DFT results

- Cu3Ni (P4/mmm, tetragonal): DFT-PBEsol formation energy per atom 0.01 eV per atom
- KBi2NbO6 (R3, rhombohedral): DFT-HSE06 (remark: doubtful: it includes the strain energy of another functional's geometry) formation energy per atom -1.83 eV per atom
- Au6Si2O7 (C2/m, monoclinic): DFT-HSE06 (remark: doubtful: it includes the strain energy of another functional's geometry) formation energy per atom -0.84 eV per atom
- TeAsI (C2/m, monoclinic): vdW-DF formation energy per atom -0.29 eV per atom
- Sc4In3N7 (I4mm): PET-OMat-S+D3(BJ) (machine-learned potential) formation energy per atom -1.13 eV per atom
- MgSnCl6 (R-3, rhombohedral): DFT-r2SCAN formation energy per atom -1.44 eV per atom
- CuFeS2 (copper iron disulfide) (P-4m2, tetragonal): MS0 (remark: doubtful) formation energy per atom -0.20 eV per atom; vs experiment: CuFeS2 (I-42d): formation enthalpy -194 kJ/mol (at 298.15 K, from equilibrium measurements)
- Ni4InSn2Sb (Pmm2, orthorhombic): AM05 (remark: doubtful: it includes the strain energy of another functional's geometry) formation energy per atom -0.21 eV per atom
- MgYAu2 (P63/mmc, hexagonal): SCAN (remark: doubtful: it includes the strain energy of another functional's geometry) formation energy per atom -1.01 eV per atom
- WGaCl6 (F-43m): DFT-r2SCAN formation energy per atom -0.93 eV per atom
- Pb2Te3 (C2/c, monoclinic): DFT-r2SCAN (remark: doubtful: it includes the strain energy of another functional's geometry) formation energy per atom -0.31 eV per atom
- Au6In2Ag (C2/m, monoclinic): PET-MAD-S 1.6 (machine-learned potential) formation energy per atom -0.11 eV per atom
- Cd3STe2 (Imm2, orthorhombic): PET-OMat-S (machine-learned potential) formation energy per atom -0.50 eV per atom
- NaCl-type neptunium monobismuthide: DFT-PBEsol formation energy per atom 0.35 eV per atom
- Co2Hf3Ge4 (C2/m): BEEF-vdW (remark: doubtful: it includes the strain energy of another functional's geometry) formation energy per atom -0.47 eV per atom
- Pb3SiO (Pm-3m): LAK formation energy per atom -0.03 eV per atom
- AlB2N2P (P3m1, trigonal): DFT-HSE06 (remark: doubtful: it includes the strain energy of another functional's geometry) formation energy per atom -0.66 eV per atom
- AuPbBi (P3m1): DFT-HSE06 (remark: doubtful: it includes the strain energy of another functional's geometry) formation energy per atom 0.00 eV per atom
- Ta4AlPb (I422, tetragonal): rev-vdW-DF2 (remark: doubtful: it includes the strain energy of another functional's geometry) formation energy per atom 0.44 eV per atom
- Mg2Pt5P2 (P4/mmm): MS-B86bl formation energy per atom -0.70 eV per atom
- MgNiO2 (P4/mmm, tetragonal): WC (remark: doubtful: it includes the strain energy of another functional's geometry) formation energy per atom -1.84 eV per atom
- CoNi6Cu5 (Immm, orthorhombic): PET-OMat-S (machine-learned potential) formation energy per atom 0.05 eV per atom
- K5H4Br (R-3m, rhombohedral): DFT-PBEsol formation energy per atom -0.53 eV per atom
- TlInS (C2/m, monoclinic): DFT-HSE06 (remark: doubtful: it includes the strain energy of another functional's geometry) formation energy per atom -0.34 eV per atom